Calculated properties

Task: estimate the AM05 result for rhombohedral Al$_2$Co$_4$FeCr (space group R-3m) (remark: doubtful: it includes the strain energy of another functional's geometry).
Answer: formation energy from the elements -0.3 eV atom⁻¹

Q: What does HSE06+D3 give for CO2 (space group Pbcn) (at 2 GPa)?
A: The computed E$_g$^dir is 8.482 eV.

Q: What does PBEsol give for tetragonal AlMoGe (space group I4mm)?
A: The average volume per atom is 15 Å^3/atom.

Task: estimate the HSE06 result for rhombohedral GaAlCu$_2$O$_4$ (space group R-3m).
Answer: computed energy gap 2.9 eV
Experimentally, CuAl0.5Ga0.5O2 (alloy, R-3m) has a band gap of 2.84 eV (optical absorption).

Task: estimate the SG4 result for tetragonal TiGe (space group P4/mmm).
Answer: average DOS within approximately ±0.2 eV of the Fermi level 0.591 states/eV per atom and average v$_F$ 4.292 10⁵ m/s

Q: What does PBEsol give for cubic PdPtFe$_4$ (space group F-43m)?
A: The average volume per atom is 12 Å^3/atom.

Task: estimate the vdW-DF2 result for monoclinic CrSb$_3$Se$_6$S$_2$ (space group C2/m).
Answer: net magnetization 0.2 μB/atom

Task: estimate the rev-vdW-DF2 result for monoclinic Zr$_3$S$_3$Se$_2$Te (space group Cm) (ε$_{biax}$ = -4.5% in the (001) plane, all other strains zero).
Answer: computed energy gap 0.0 eV

Q: What does HSE12s give for trigonal Ir$_3$Si$_2$ (space group P-3m1)?
A: The computed energy gap is 0.0 eV.

Q: What does PBEsol give for BaAu2VSe4 (space group I222) (spins alternating (110) planes)?
A: The density is 7.200 g/cm3 and the avg. NN distance r$_{NN}$ is 2.498 angstrom.

Q: What does PBEsol give for Sr3ZrTi2O9 (space group P-3m1)?
A: The incompressibility is 175 GPa.

Q: What does PBEsol give for rhombohedral CrNa$_2$O$_4$ (space group R-3) (remark: without LO-TO splitting)?
A: The highest optical phonon frequency at Γ is 958 cm-1.

Q: What does r2SCAN give for orthorhombic In$_2$C$_3$P$_6$ (space group Cmmm)?
A: The incompressibility is 28 GPa.

Task: estimate the CHGNet 0.3.0 (machine-learned potential) result for hexagonal MoNb$_3$N$_4$ (space group P-6m2) (ε$_{biax}$ = +1.5% in the (0001) plane, all other strains zero).
Answer: total energy per atom referenced to zero strain 8.423 meV atom⁻¹ and mean in-plane normal stress in the tension-positive convention 8.089 GPa

Q: What does PBEsol give for tetragonal Pt$_5$Mn$_4$ (space group I4/mmm) (remark: not the ground state)?
A: The net magnetization is 1.8 μB/atom.

Q: What does PBEsol give for NbTa3B4 (space group Pmm2)?
A: The average DOS within approximately ±0.2 eV of the Fermi level is 0.211 states/eV per atom.

Q: What does r2SCAN-L give for Na2YBiTe4 (space group P2/m)?
A: The computed E$_g$^dir is 1.775 eV.

Q: What does WC give for trigonal Fe$_2$SrBa$_3$Se$_9$ (space group P3m1) (remark: not the ground state; doubtful: it includes the strain energy of another functional's geometry)?
A: The formation energy from the elements is -1.1 eV atom⁻¹.

Task: estimate the HSE06 result for Li2Al2SeS3 (space group P1) (P1 order with 58% unlike pairs).
Answer: energy relative to the C2 ordering 80.79 meV atom⁻¹

Q: What does PBEsol give for AuCu3-type Al$_3$U (+1.5% axial strain in the [001] direction) (remark: not the ground state)?
A: The lowest optical phonon frequency at Γ (imaginary shown as negative) is 178.4 cm-1.

Task: estimate the r2SCAN result for tetragonal KCsH$_2$Cl$_4$ (space group I422).
Answer: formation energy from the elements -1.4 eV atom⁻¹

Task: estimate the r2SCAN result for Al5InN6 (space group P2/m).
Answer: density 5.127 g/cm3, avg. NN distance r$_{NN}$ 2.032 angstrom, lattice parameter along the a axis 5.105 angstrom, lattice parameter b 2.934 angstrom, cell length c 7.218 angstrom and lattice angle β of the conventional cell 90.03 °

Q: What does PBEsol give for Y6Rh2Al5SnGe4 (space group Amm2)?
A: The average volume per atom is 20 Å^3/atom.

Task: estimate the PBEsol result for cubic AlCo$_2$Ge (space group Fm-3m) (remark: without LO-TO splitting).
Answer: highest optical phonon frequency at Γ 334 cm-1

Q: What does r2SCAN give for orthorhombic RuTiSr$_4$O$_8$ (space group Cmmm)?
A: The net magnetization is 0.1 μB/atom.

Task: estimate the SOGGA11 result for monoclinic Zn$_3$Ag$_7$ (space group C2/m) (ε$_{biax}$ = -3% in the (001) plane, all other strains zero).
Answer: average DOS within approximately ±0.2 eV of the Fermi level 0.241 states/eV per atom

Q: What does SevenNet-l3i5 (machine-learned potential) give for trigonal NiCd$_5$O$_6$ (space group P31m)?
A: The C44 is 18.57 GPa, the VRH Poisson's ratio is 0.421, the polycrystalline longitudinal sound velocity is 4.531 km s⁻¹, the polycrystalline shear wave velocity is 1.669 km s⁻¹ and the θ$_D$ from the mean sound velocity is 222.4 K.

Q: What does PBEsol give for tetragonal AlPt$_8$ (space group I4/mmm)?
A: The formation energy from the elements is -0.3 eV atom⁻¹.

Task: estimate the HSE12s result for tetragonal ZnBaSb$_2$ (space group P4/nmm) ((001)-plane biaxial strain: +2.4%).
Answer: computed energy gap 0.0 eV

Q: What does PBEsol give for tetragonal CdU (space group P4/mmm)?
A: The polycrystalline longitudinal sound velocity is 3.578 km s⁻¹, the polycrystalline shear wave velocity is 2.245 km s⁻¹ and the θ$_D$ from the mean sound velocity is 270.0 K.

Task: estimate the PET-MAD-S 1.6 (machine-learned potential) result for TiSn3S7Te (space group P3m1) (remark: doubtful: it includes the strain energy of another functional's geometry).
Answer: formation energy from the elements -0.7 eV atom⁻¹

Task: estimate the vdW-DF-C09 result for tetragonal AgPt$_5$ (space group P4/mmm).
Answer: average DOS within approximately ±0.2 eV of the Fermi level 1.435 states/eV per atom